DFT results

Calculations on Zr2HfTiO8 (Immm, #71) (-0.8% (001) biaxial strain) with PBEsol yield a volume of 11.9 Å³/atom.
With SevenNet-l3i5 (machine-learned potential), we obtain for CaCdS2O8 (Amm2, #38) a volume of 13.0 Å³/atom.
Experimentally, unstrained SrRuO3 (Pnma) has a volume of 12.08 Å³/atom (diffraction). Calculations on tetragonal perovskite SrRuO3 (I4/mcm, #140) (under uniaxial strain of +1.2% in the [110] direction) with MACE-MPA-0 (machine-learned potential) yield a volume of 12.6 Å³/atom.
Calculations on Ba3Sn2Te7 (I4/mmm, #139) with r2SCAN yield a volume of 38.2 Å³/atom.
Calculations on Ta2MoCo9 (R3m, #160) (-0.8% (0001) biaxial strain) with EAM (force field) yield a volume of 12.1 Å³/atom.
Experiment gives Ru (P63/mmc) at ambient pressure a volume of 13.57 Å³/atom (diffraction). Calculations on hcp Ru (at a pressure of 2 GPa) with EAM (force field) yield a volume of 13.5 Å³/atom.
Calculations on Zr5CN4 (R-3m, #166) with PBEsol yield a volume of 12.0 Å³/atom.
Calculations on Zn3Ge3P4F4 (Imm2, #44) with PBE yield a volume of 19.2 Å³/atom.
With PBE, we obtain for Si3C (R3m, #160) (under uniaxial strain of -1.5% in the [1-100] direction) a volume of 14.7 Å³/atom.
Measurements on LiAlO2 (P41212) find a volume of 10.43 Å³/atom (345 K, diffraction). With PBEsol, we obtain for delta-LiAlO2 a volume of 7.8 Å³/atom.
With PBEsol, we obtain for TiHfCN (R-3m, #166) (under uniaxial strain of +1% in the [11-20] direction) a volume of 10.8 Å³/atom.
Calculations on LiScCoH5 (P4/nmm, #129) (+3% (001) biaxial strain) with PBE yield a volume of 8.8 Å³/atom.
As measured, ZrGeO4 (I41/a) has a volume of 10.41 Å³/atom (diffraction). Calculations on ZrGeO4 (P4/mmm, #123) with SevenNet-l3i5 (machine-learned potential) yield a volume of 10.5 Å³/atom.
Experiment gives Re (P63/mmc) a volume of 14.71 Å³/atom (diffraction). With PET-MAD-S 1.6 (machine-learned potential), we obtain for hcp Re a volume of 14.7 Å³/atom.
With PBE, we obtain for Ta3Ga2 (P4/mbm, #127) (+2% (110) biaxial strain) a volume of 17.2 Å³/atom.
Calculations on Pt2Ge (P63/mmc) with PBEsol yield a volume of 15.3 Å³/atom.
Calculations on CaAuAs (P6_3/mmc, #194) with r2SCAN yield a volume of 22.4 Å³/atom.
Calculations on AlIn3N4 (P-43m, #215) with SevenNet-l3i5 (machine-learned potential) yield a volume of 14.5 Å³/atom.
With PBE, we obtain for HfSi3C2Ge2 (P3m1, #156) a volume of 15.0 Å³/atom.
Calculations on MgCd4ZnS6 (P3m1, #156) (+2.4% (10-10) biaxial strain) with PET-MAD-S 1.6 (machine-learned potential) yield a volume of 24.4 Å³/atom.
With MACE-MPA-0 (machine-learned potential), we obtain for Sr2TiTaO6 (P4/mmm, #123) (under uniaxial strain of -3% in the [100] direction) a volume of 12.7 Å³/atom.
With PBEsol, we obtain for TaSi2C3 (P3m1, #156) a volume of 11.6 Å³/atom.
Calculations on LiHgB2 (P-6m2, #187) (at a pressure of 6 GPa) with PBE+D3 yield a volume of 12.2 Å³/atom.
Calculations on CoNiSi4 (P4/mmm, #123) (-3.6% (001) biaxial strain) with PBE yield a volume of 12.6 Å³/atom.